Computed values

Compound, Space group, Case, Functional, Remark, Result, measured
rhombohedral CdPbTe2, R-3m, "neutral antisite Cd on the Te sublattice (CdTe), 28-atom supercell", DFT (PBEsol), -, DOS within ~0.4 eV of EF 0.256 states/eV per atom, -
Ag, Fm-3m, "Zn substituting for Ag, 1 in 27", DFT (PBE), -, DOS within ~0.4 eV of EF 0.257 states/eV per atom, -
trigonal MoW2TaN4, P3m1, "neutral antisite W on the Mo sublattice (WMo), 32-atom supercell", r2SCAN+SOC, -, DOS within ~0.4 eV of EF 0.325 states/eV per atom, -
LiPt2, Fd-3m, -, DFT (PBE), doubtful, DOS within ~0.4 eV of EF 0.402 states/eV per atom, -
hexagonal NbTa2N3, P-62m, "Bi atom occupying a Nb lattice site (BiNb), on 1 of 6 sublattice sites", DFT (PBEsol), -, DOS within ~0.4 eV of EF 0.141 states/eV per atom, -
hexagonal ZrWS2Te2, P-6m2, -, rVV10, -, DOS within ~0.4 eV of EF 0.557 states/eV per atom, -
CuAu-type BiLi, -, -, RPBE, -, DOS within ~0.4 eV of EF 0.327 states/eV per atom, -
fluorite-type Al2Pt, Fm-3m, "neutral Pt monovacancy (VPt), 24-atom supercell", DFT (PBEsol), -, DOS within ~0.4 eV of EF 0.395 states/eV per atom, -
C15 Zn2Mg, Fd-3m, "neutral Zn monovacancy (VZn), 24-atom supercell", PW91, -, DOS within ~0.4 eV of EF 0.295 states/eV per atom, -
orthorhombic NiRuSi4, Cmmm, biaxial ε∥ = +3% in (110) ∥ {100}_cubic, DFT (PBE), -, DOS within ~0.4 eV of EF 0.359 states/eV per atom, -
orthorhombic ordered WGe0.5Si1.5, Cmmm, -, DFT (PBE), -, DOS within ~0.4 eV of EF 0.157 states/eV per atom, -
TaTiSe4, P-6m2, "neutral Ti interstitial, 24-atom cell", PBE+D3(BJ), -, DOS within ~0.4 eV of EF 0.605 states/eV per atom, -
D019 Co3Mo, -, -, DFT (PBE), -, DOS within ~0.4 eV of EF 0.939 states/eV per atom; spin polarization near the Fermi level -2.06 %; largest on-site spin moment 0.409 μB, -
rhombohedral Mo3Zr3Si2, R32, "Zn atom occupying a Si lattice site (ZnSi), 25% Zn doping, in-plane biaxial strain of -2%, (0001) orientation (pseudocubic {111})", r2SCAN meta-GGA, -, DOS within ~0.4 eV of EF 0.908 states/eV per atom, -
TiHf2NbC4, P-1, -, DFT (PBEsol), -, DOS within ~0.4 eV of EF 0.237 states/eV per atom, -
Ti2Ag, I4/mmm, -, DFT-LDA, -, DOS within ~0.4 eV of EF 0.791 states/eV per atom, -
monoclinic Ni3CoSi4, Pm, "Ge atom occupying a Si lattice site (GeSi) (site 3 of 4), on 1 of 16 sublattice sites", DFT (PBEsol), -, DOS within ~0.4 eV of EF 0.290 states/eV per atom, -
hexagonal Sc5Lu3Te, P-62m, -, DFT (PBEsol), -, DOS within ~0.4 eV of EF 1.215 states/eV per atom, -
SrCuNiAs2, I-4m2, -, DFT (PBE), -, DOS within ~0.4 eV of EF 0.491 states/eV per atom, -
antifluorite Be2B, Fm-3m, "neutral Be monovacancy (VBe), 48-atom supercell", MS2, -, DOS within ~0.4 eV of EF 0.249 states/eV per atom, -
NbSSe, -, "Ta atom occupying a Nb lattice site (TaNb) in a sheet, biaxial strain ε∥ = +1%, Ta doping level 8.33%", DFT (PBE), doubtful, DOS within ~0.4 eV of EF 0.692 states/eV per atom, -
trigonal PtNbSSe3, P3m1, "neutral antisite Se on the S sublattice (SeS), 24-atom supercell", GFN1-xTB (tight binding), -, DOS within ~0.4 eV of EF 0.824 states/eV per atom, -
tetragonal NbHfO4, P-4m2, "Y atom occupying a Hf lattice site (YHf), on 1 of 4 sublattice sites", DFT (PBEsol), -, DOS within ~0.4 eV of EF 0.393 states/eV per atom, -
tetragonal Pd2BaPSb, P4mm, -, DFT (PBE), doubtful, DOS within ~0.4 eV of EF 0.410 states/eV per atom, -
rhombohedral SnCdSb2, R3m, -, r2SCAN meta-GGA, -, DOS within ~0.4 eV of EF 0.195 states/eV per atom, -
tetragonal Mn2CsP2, I4/mmm, -, r2SCAN meta-GGA, -, DOS within ~0.4 eV of EF 0.513 states/eV per atom; spin polarization near the Fermi level -41.65 %; largest on-site spin moment 2.025 μB, "ordered moment 2.94 μB (for Mn, at 3.5 K, by neutron diffraction, on a powder)"
orthorhombic ordered NbAl2.5Ga0.5, C222, -, DFT (PBE), -, DOS within ~0.4 eV of EF 0.168 states/eV per atom; excess enthalpy over a mechanical mixture of I4/mmm NbGa3 and I4/mmm NbAl3 0.356 meV atom⁻¹, -
hexagonal CuNaAs, P6_3/mmc, "neutral antisite Cu on the As sublattice (CuAs), 24-atom supercell", DFT (PBE), doubtful, DOS within ~0.4 eV of EF 0.530 states/eV per atom, -
YAs, I4/mmm, -, DFT (PBE), -, "DOS within ~0.4 eV of EF 0.126 states/eV per atom; direction-averaged ωp 2.249 eV; free-carrier plasma energy in the ab plane 2.237 eV; ħω_p,c 2.273 eV; direction-averaged resistivity scaling figure of merit (ρ0λ) 67.47 10⁻¹⁶ Ω m²; ρλ perpendicular to the c-axis 68.05 10⁻¹⁶ Ω m²", -
rhombohedral SnZnPd4Li2, R-3m, "neutral antisite Pd on the Zn sublattice (PdZn), 32-atom supercell", SCAN, -, DOS within ~0.4 eV of EF 0.347 states/eV per atom, -
HfZr2N3, P-3m1, "Na substituting for Hf, 25% Na", MS2, -, DOS within ~0.4 eV of EF 0.285 states/eV per atom, -
tetragonal CuZr2Se4, I4_1/amd, "neutral Cu monovacancy (VCu), 28-atom supercell", DFT (PBE), -, DOS within ~0.4 eV of EF 0.340 states/eV per atom, -